According to HSE06, the lithium calcium aluminum nitride LiCaAlN2 [P21/c] has a calculated E_g^dir of 4.04 eV.
At the r²SCAN+rVV10 level, CdSbP [C2] shows a calculated E_g^dir of 1.08 eV.
According to HSE06, the copper gold aluminum sulfide CuAuAl2S4 [I-42m] has a calculated E_g^dir of 2.15 eV, a ρ_calc of 4.66 g/cm^3 and an energy above the convex hull of competing phases of 93 meV atom⁻¹.
According to HSE06, Ba4AlSbO8 [Cmmm] has a calculated E_g^dir of 4.49 eV.
According to HSE06, SrMg2Bi2 intermetallic [P-3m1] has a calculated E_g^dir of 1.07 eV and a calculated band gap including spin-orbit coupling of 0.42 eV.
According to r²SCAN+rVV10, Ag2ZnSnSe2S2 [C2] has a calculated E_g^dir of 0.71 eV.
At the HSE06 level, the lithium copper antimonide Li2CuSb [F-43m] shows a calculated E_g^dir of 1.93 eV and a calculated band gap including spin-orbit coupling of 0.75 eV.
At the r²SCAN+rVV10 level, rock-salt KBr [Fm-3m] shows a calculated E_g^dir of 5.05 eV. Measurements on it find a band gap of 7.5 eV (rock-salt, approximate).
According to HSE06, zirconium(IV) pyrophosphate (ZrP2O7) [Pnnm] has a calculated E_g^dir of 6.11 eV, a ρ_calc of 2.82 g/cm^3 and an energy above the convex hull of competing phases of 14 meV atom⁻¹. Experimentally, ZrP2O7 (cubic, Pa-3) has a density of 3.135 g/cm³.
According to HSE06, Si2C2H3Cl5 [P-1] has a calculated E_g^dir of 6.47 eV.
According to HSE06, the tin sulfide Sn3S4 [C2/m] has a calculated E_g^dir of 0.74 eV and a calculated band gap including spin-orbit coupling of 0.74 eV.
According to HSE06, pyrochlore Y2Pt2O7 has a calculated E_g^dir of 3.61 eV.
According to HSE06, Cd5TeSe4 [I-4m2] has a calculated E_g^dir of 1.30 eV. As measured, CdSe0.8Te0.2 (alloy, P63mc) has a band gap of 1.56 eV (film, optical absorption).
According to HSE06, barium tritelluride (BaTe3) [P-421m] has a calculated E_g^dir of 1.60 eV.
At the HSE06 level, calcium wolframate (CaWO4) [P2/c] shows a calculated E_g^dir of 5.13 eV and a calculated band gap including spin-orbit coupling of 4.95 eV.
At the HSE06 level, the thallium mercury tin telluride Tl2HgSnTe4 [I-42m] shows a calculated E_g^dir of 0.81 eV.